r2SCAN gives Hf₄CoP (space group #124) a resistivity times mean free path along worst axis of 24.2 ×10⁻¹⁶ Ω m².
r2SCAN predicts that LiSbO3 (space group Pnna) has an electrons per atom (filled shells, Sb 5s) of 0.7, a band centre from the valence band top (filled shells, Sb 5s) of -7.88 eV, an electrons per atom (filled shells, Sb 5p) of 1.1, a band centre from the valence band top (filled shells, Sb 5p) of -4.42 eV, an electrons per atom (filled shells, O 2p) of 5.1 and a band centre from the valence band top (filled shells, O 2p) of -2.24 eV.
r2SCAN gives CaAuGaAl2 (space group I4mm) a mean Bader basin volume (Ca) of 14.1 Å³, a mean Bader basin volume (Au) of 34.6 Å³, a mean Bader basin volume (Ga) of 28.1 Å³ and a mean Bader basin volume (Al) of 10.8 Å³.
HSE06 predicts that PbMnPuO₅ (space group #15) has a sizes of the largest moments within atomic spheres (Mn) of 3.90 μB, a sizes of the largest moments within atomic spheres (Pu) of 2.32 μB and a sizes of the largest moments within atomic spheres (O) of 0.15 μB.
r2SCAN+U shifted to the HSE06 gap predicts that cerium(III) phosphate (space group #180) has a refractive index at long wavelengths of 1.60, an electronic permittivity of 2.57, a refractive index at 589 nm of 1.62, a birefringence at long wavelengths of 0.037, a birefringence at 589 nm of 0.038 and a Abbe number of 78. In experiments on CePO4 (monazite, P21/c), the refractive index is 1.795 (at 589 nm).
r2SCAN predicts that Fe₈Ir (space group #139) has a sizes of spin moments (with spin-orbit coupling, Fe) of 2.88 μB, a sizes of spin moments (with spin-orbit coupling, Ir) of 0.65 μB and a net spin moment (with spin-orbit coupling) of 22.54 μB per formula unit.
HSE06 gives Ag₃PuBr₇ (space group #8) a calculated band gap of 1.11 eV.
r2SCAN+rVV10 gives SrTeSe₂ (space group #31) a field gradient Vzz (Se) of 40.3 ×10²¹ V/m² and a field gradient's asymmetry (Se) of 0.12.
r2SCAN gives LaCu₃Zn₂ (space group #65) an electrons per atom (filled shells, Zn 3d) of 10 and a band centre from the Fermi level (filled shells, Zn 3d) of -7.37 eV.
r2SCAN+U predicts that Fr₂NpCl₆ (space group #225) has an energy of formation of -2.26 eV/atom.
r2SCAN predicts that Cs(H₃PO₄)(H₂PO₄) (space group #14) has a volume of 12.5 Å³/atom. In experiments on Cs(H3PO4)(H2PO4) (P-1), the volume is 12.22 Å³/atom (diffraction).
r2SCAN gives Ag₃ClF₅ (space group #12) a resistivity times mean free path along worst axis of 286 ×10⁻¹⁶ Ω m² and a spin polarisation of current of 94 %.
r2SCAN predicts that Y₃NiAl₅ (space group #189) has a shear modulus of 65.5 GPa, a Young's modulus of 157 GPa, a Poisson ratio of 0.20, a density of 4.24 g/cm³, a hydrostatic bulk modulus of 86.9 GPa and a universal anisotropy index of 0.41.
r2SCAN predicts that LaRh₂Si (space group #63) has a wavelength (dip in reflectance) of 410 nm and a reflectance (dip in reflectance) of 47 %.
r2SCAN shifted to the HSE06 gap predicts that Tl₃BeF₅ (space group #140) has a refractive index at 589 nm (across c) of 1.92 and a refractive index at 589 nm (along c) of 1.90.
r2SCAN predicts that NiAs-type chromium antimonide has an elastic constant (C11) of 136 GPa, an elastic constant (C12) of 57.8 GPa, an elastic constant (C13) of 48.8 GPa, an elastic constant (C33) of 112 GPa and an elastic constant (C44) of 70.8 GPa.
r2SCAN+rVV10 predicts that NaPrTe₂ (space group #227) (remark: 4f levels left out) has a gap slope with pressure of -78.2 meV/GPa, a calculated gap slope with log volume of 2.55 eV, a calculated least direct gap slope with log volume of 2.55 eV and a hydrostatic bulk modulus of 32.6 GPa.
r2SCAN+U+rVV10 gives Na6CoBr6Cl2 (space group R-3m) a mean Bader charge (Na) of 0.87 e, a mean Bader charge (Co) of 1.16 e, a mean Bader charge (Br) of -0.77 e and a mean Bader charge (Cl) of -0.89 e.
r2SCAN predicts that Zr₃Ir₂AuAl₃ (space group #189) has a mean interband ε2 from 800 to 2500 nm of 25.
r2SCAN predicts that K3LiCd2F9 (space group P-3m1) has a resistivity times mean free path along worst axis of 223 ×10⁻¹⁶ Ω m² and a spin polarisation of current of -100 %.
r2SCAN+rVV10 predicts that Cd2GeI6 (space group R-3m) has a band centre from the valence band top (filled shells, I 5p) of -2.02 eV.
r2SCAN gives NiPS (space group P21/c) a states at the Fermi level of 0.46 per eV per atom.
r2SCAN+rVV10 gives CaMg₅Bi₄ (space group #164) a hole mass (in the ab plane) of 0.89 m_e and a hole mass (along c) of 0.097 m_e.
r2SCAN gives La4Ni5Cu2 (space group P2/m) a shear modulus of 22.3 GPa, a Young's modulus of 60.7 GPa, a Poisson ratio of 0.36, a density of 7.47 g/cm³, a hydrostatic bulk modulus of 70.5 GPa and a universal anisotropy index of 0.68.